Simulation summary

When Nb$_2$Sr$_2$BaO$_8$ in R-3m, rhombohedral is calculated with a calculation of effective masses (r²SCAN on HSE06's structure, without spin-orbit coupling), the distance from the electrons' edge to the other spin's is 0.00 eV, the electrons' distance to the next band at their edge is 0.42 eV, the holes' least distance to the next band, among the states near their edge is 0.01 eV, the hole mass in the lightest direction is 1.47 mₑ, the hole mass in the heaviest direction is 2.77 mₑ and the distance from the holes' edge to the other spin's is 0.00 eV.
We ran DFT-r2SCAN on Pt$_{11}$Zr$_9$ in I4/m, tetragonal and found that its energy of formation is -1.1 eV/atom.
We ran DFT-HSE06 on SrTlCl$_3$ in Pnma, orthorhombic (carriers: electrons) and found that its electron mass in HSE06, in the lightest direction is 1.23 mₑ, its electron mass in HSE06, in the heaviest direction is 3.17 mₑ, its assured density-of-states mass of the electrons in HSE06 is 1.89 mₑ, its complexity factor of the electrons in HSE06 is 1.5, its assured complexity factor of the electrons in HSE06 is 1.4 and its least vertical distance from the electrons' band to the next, near its edge, in HSE06 is 0.00 eV.
When L10 MnGa in P4/mmm is calculated with r²SCAN+DMFT at 600 K with a fixed double counting, paramagnetic, with an assumed rate for phonons, the paramagnet's resistivity at 600 K by DMFT is 179 μΩ cm and the paramagnet's Seebeck coefficient at 600 K by DMFT is 1 μV/K.
We ran r²SCAN with independent particles and HSE06's gap on CdMg$_2$Te$_3$ in Cc, monoclinic (gap: HSE06, wavelength: 589, thickness: 30) and found that its spread of the onset of absorption between polarisations is 0.03 eV, its absorption coefficient at 589 nm is 0.00 per μm, its limiting solar efficiency of a film 30 nm thick is 2.06 % and its electronic permittivity by independent particles is 5.70.
When Ga$_2$Ta$_5$C$_3$(10-11) in R-3m, rhombohedral is calculated with DFT-r2SCAN, the surface energy is 2.4 J/m2.
We ran r²SCAN+U on MnMgBi$_2$O$_6$ in R3, rhombohedral and found that its density is 8.24 g/cm³ and its energy above competing phases is 11 meV/atom.
When IrYGe in Pnma, orthorhombic is calculated with DFT-r2SCAN, the density is 10.49 g/cm³, the energy above competing phases is -34 meV/atom, the cohesive energy is 6.06 eV/atom and the states at Fermi level is 0.32 per eV per atom.
We ran DFT-r2SCAN on Nb3B2 in P4/mbm and found that its resistivity at 300 K of a square wire 8 nm wide in r2SCAN, with any correction for spin-orbit coupling is 18.8 μΩ cm, its Drude lifetime of the electrons at 300 K in r2SCAN, with any correction for spin-orbit coupling is 24.5 fs, its phonon-limited resistivity at 77 K by Ziman's formula in r2SCAN, with any correction for spin-orbit coupling is 0.63 μΩ cm, its plasma energy in r2SCAN, with any correction for spin-orbit coupling is 4.72 eV, its rise of the phonon-limited resistivity with temperature at 300 K in r2SCAN, with any correction for spin-orbit coupling is 0.434 % per K and its ratio of the highest to the lowest resistivity by direction in r2SCAN, with any correction for spin-orbit coupling is 1.70.
When Co5Ga6 in Immm is calculated with r²SCAN+DMFT at 600 K with a fixed double counting (remark: with mostly assumed scattering), the paramagnet's electronic thermal conductivity at 600 K by DMFT is 26.2 W/(m K).
We ran r²SCAN+rVV10 on the (10-17) surface of pilsenite (Bi$_4$Te$_3$) and found that its surface energy is 0.4 J/m2.
We ran r²SCAN+rVV10 on CuRb$_5$I$_4$ in I4/mmm, tetragonal and found that its volume is 48 Å³/atom.
When AlFeSr$_2$O$_6$ in Fm-3m, cubic is calculated with r²SCAN+U, the bulk modulus is 162 GPa.
We ran Boltzmann equation in r²SCAN+rVV10 on chalcopyrite cadmium tin phosphide in I-42d, tetragonal and found that its share of the lattice thermal conductivity that is tunnelling between modes at 300 K by the Boltzmann equation in r2SCAN is 0.60 %, its ratio of the best direction's lattice thermal conductivity to the worst's at 300 K by the Boltzmann equation in r2SCAN is 1.01, its lattice thermal conductivity in its worst direction at 300 K by the Boltzmann equation in r2SCAN is 16.82 W/(m K), its mean width of the phonons, as a share of their frequency, at 300 K by the Boltzmann equation in r2SCAN is 0.48 % and its mean lattice thermal conductivity at 300 K by the Boltzmann equation in r2SCAN is 16.87 W/(m K). Experiment gives it a thermal conductivity of 14 W/(m K) (chalcopyrite, 300 K).
When Al$_2$MgSiN$_4$ in Pmn2$_1$, orthorhombic is calculated with DFT-r2SCAN, the bulk modulus is 199 GPa.
We ran DFT-r2SCAN on Rb2PaF7 in C2/c and found that its shear modulus is 14 GPa and its Young's modulus is 37 GPa.
When the (112) surface of gamma''-NbNi3 in I4/mmm (no spin) is calculated with DFT-r2SCAN, the surface energy is 2.4 J/m2.
We ran Boltzmann equation in r²SCAN, with Ba's mass set to 24.3 on BaZn$_2$As$_2$O$_8$ in P2$_1$/c, monoclinic (temperature: 300, mass of: Ba, mass: 24.3) and found that its mean width of the phonons, as a share of their frequency, at 300 K by the Boltzmann equation in r2SCAN, with one element's mass changed is 4.60 %, its share of the lattice thermal conductivity that is tunnelling between modes at 300 K by the Boltzmann equation in r2SCAN, with one element's mass changed is 31.31 %, its share of the heat-carrying phonons' scattering that is by four-phonon collisions at 300 K by the Boltzmann equation in r2SCAN, with one element's mass changed is 34.2 % and its free path beyond which half of the heat is carried at 300 K by the Boltzmann equation in r2SCAN, with one element's mass changed is 24.5 nm.
When Ir$_5$VSc$_2$B$_2$ in P4/mbm, tetragonal is calculated with DFT-r2SCAN, the volume is 13 Å³/atom. Experiment gives Ir5VSc2B2 (P4/mbm) a volume of 13.45 Å³/atom (diffraction).
When ScRbF$_4$(001) in Pmmn, orthorhombic is calculated with r²SCAN+rVV10, the surface energy is 0.4 J/m2.
We ran DFT-r2SCAN on Mn$_2$ThGe$_2$ in I4/mmm, tetragonal and found that its energy of formation is -0.6 eV/atom.
We ran DFT-r2SCAN on Zn$_2$Si$_2$SbAs$_3$ in C2, monoclinic and found that its shear modulus is 44 GPa and its Young's modulus is 110 GPa.
When the (10-11) facet of GdMn$_6$Ge$_6$ in P6/mmm is calculated with DFT-r2SCAN, the work function is 4.5 eV.
When Pd2GaTe in P21/c is calculated with DFT-r2SCAN, the ratio of the second-greatest to the greatest of the three principal plasma energies is 0.78, the share of sunlight that a flat surface absorbs is 44 %, the transmittance of daylight through a film 10 nm thick is 25 %, the plasmonic quality −ε1/ε2 at 633 nm is 0.00, the reflectance at 633 nm is 51 % and the contrast of the reflectance between polarisations at 633 nm is 9 points.
We ran r²SCAN+rVV10 on In2Sb2Se5 in P-3m1 and found that its calculated band gap is 0.0 eV.
When Sc$_6$O$_5$(10-1) in C2/m, monoclinic is calculated with DFT-r2SCAN, the surface energy is 1.1 J/m2.
We ran a learned potential, harmonic, on a structure that the potential relaxed and DFT didn't on 3R-CaGe2 in R-3m and found that its lowest optical phonon at Γ (negative if imaginary) by a learned potential is 148 cm⁻¹, its highest phonon at Γ without the LO shift by a learned potential is 238 cm⁻¹, its lowest phonon among the waves that double the cell (negative if imaginary) by a learned potential is 67 cm⁻¹, its most imaginary phonon (negative, or 0 if there is none) by a learned potential is 0 cm⁻¹, its top of the phonon spectrum by a learned potential is 251 cm⁻¹ and its mean phonon frequency by a learned potential is 166 cm⁻¹.
We ran HSEsol on rock-salt magnesium selenide and found that its calculated least direct gap is 3.60 eV, its calculated band gap with spin-orbit coupling is 2.51 eV and its density is 4.28 g/cm³. In experiments on it, the density is 4.2 g/cm³ (rock salt). In experiments on MgSe (zincblende, F-43m), the band gap is 4.0 eV.
We ran DFT-r2SCAN on Hf3Zr9O4 in R32 and found that its volume is 18 Å³/atom.
We ran DFT-r2SCAN on CdNdKTe$_3$ in Cmcm, orthorhombic and found that its volume is 36 Å³/atom.
We ran r²SCAN+rVV10 on Cs3TmS3 in C2/m and found that its density is 4.04 g/cm³ and its energy above competing phases is 49 meV/atom.
When InCu$_7$ in Fm-3m, cubic is calculated with DFT-r2SCAN, the bulk modulus is 142 GPa.